DFT results

formula, symmetry, system, functional, remark, result, experiment
monoclinic titanium orthosilicate (TiSiO4), #3, "(100) biaxial strain, ε = +3%", MACE-MPA-0 (machine-learned potential), -, cell volume per atom 16.9 A^3/atom, -
CsCl-type TaW, -, -, LDA, -, density of states within about 0.2 eV of the Fermi energy 0.657 states/eV per atom; average vF 7.385 10⁵ m/s, -
cubic Cd3ZnS4, #215, "(001) biaxial strain, ε = +0.5%", PBEsol, -, D_calc 4.735 g/cm3; average nearest-neighbor distance ⟨dNN⟩ 2.409 Å; shortest Zn–X distance (X in the first shell) 2.343 Å; maximum distance from Zn to its first-shell neighbors 2.343 Å; strain perpendicular to the (001) plane -0.710 %, -
trigonal W4S3Se5, #156, "ordered, space group P3m1, 15% unlike pairs", r2SCAN, doubtful: it includes the strain energy of another functional's geometry, "E − E(P3m1 order, 30% unlike pairs) 1.399 meV per atom", -
wurtzite mercuric telluride, -, -, r2SCAN, -, Voigt–Reuss–Hill shear modulus 13.37 GPa; E_VRH 36.06 GPa; c11 58.48 GPa; c12 33.73 GPa; c13 25.40 GPa; c33 70.81 GPa, "HgTe (F-43m): shear modulus = 14.7 GPa, Young's modulus = 39.4 GPa (290 K, Hill average from single-crystal stiffnesses)"
monoclinic Mg2GeSiN4, #7, -1.5% [001] uniaxial strain, PBE, -, calculated band-gap energy 3.30 eV, -
monoclinic BiVS4, #10, lattice fixed to that of BiVSe4, LDA, -, calculated band-gap energy 0.00 eV, -
orthorhombic FeCoPdNi, #47, -, PBEsol, -, density of states within about 0.2 eV of the Fermi energy 0.727 states/eV per atom; spin polarization near EF -61.23 %; highest spin magnetic moment among all atomic sites 2.850 Bohr magnetons, -
rhombohedral HfAuTeSe, #160, 8 GPa, PBE, -, cell volume per atom 21.8 A^3/atom, -
K2OsF5Br, I4mm, -, SevenNet-l3i5 (machine-learned potential), -, cell volume per atom 20.4 A^3/atom, -
hexagonal WMoS4, #187, "under biaxial strain of +2% in the (0001) plane, other dimensions fixed", PBE, -, calculated band-gap energy 0.61 eV, "unstrained WMoS4 (alloy, P63/mmc): band gap = 1.4 eV (photoluminescence at ambient conditions)"
orthorhombic TaNb5As2P4, #44, -, PBE, doubtful: it includes the strain energy of another functional's geometry, heat of formation -0.89 eV per atom, -
rhombohedral sodium bismuth sulfide (NaBiS2), #166, "(0001) biaxial strain, ε = -1.5%", PBE, -, lattice parameter a 4.008 Å; lattice parameter c 20.69 Å; D_calc 5.127 g/cm3; average nearest-neighbor distance ⟨dNN⟩ 2.863 Å; shortest Na–X distance (X in the first shell) 2.933 Å; maximum distance from Na to its first-shell neighbors 2.933 Å, -
orthorhombic RuOs, #65, lattice fixed to that of RuFe, WC, -, calculated band-gap energy 0.00 eV, -
tetragonal Mg4AlNbO8, #82, -, r2SCAN, doubtful: it includes the strain energy of another functional's geometry, heat of formation -2.97 eV per atom, -
rutile niobium dioxide, -, -, LDA, -, cell volume per atom 11.4 A^3/atom, NbO2 (I41/a): volume = 11.69 Å³/atom (diffraction)
orthorhombic VRuO4, #65, lattice fixed to that of NbRuO4, LDA, -, total magnetic moment per atom 0.06 μB per atom, -
Cs2FI, R-3m, at 3 GPa, MACE-MPA-0 (machine-learned potential), -, cell volume per atom 35.1 A^3/atom, -
MoTe2, -, sheet, PBE, without LO-TO splitting, maximum zone-center phonon frequency (no LO-TO splitting) 286 cm-1, -
PbTiO3, Amm2, -, LDA, -, cell volume per atom 12.0 A^3/atom, "PbTiO3 (P4mm): volume = 12.66 Å³/atom (90 K, diffraction)"
HfTi3Si4, Pm, -, MS2, -, density of states within about 0.4 eV of the Fermi energy 0.352 states/eV per atom, -
cubic LAO, #221, "(111) biaxial strain, ε = +3%", PBE, -, cell volume per atom 11.7 A^3/atom, unstrained LaAlO3 (Pm-3m): volume = 11.08 Å³/atom (diffraction)
monoclinic Eu2CdB2O6, #12, -, PBE+U, -, cell volume per atom 12.9 A^3/atom, -
orthorhombic W3VS8, #25, -, PBE, doubtful: it includes the strain energy of another functional's geometry, heat of formation -0.81 eV per atom, -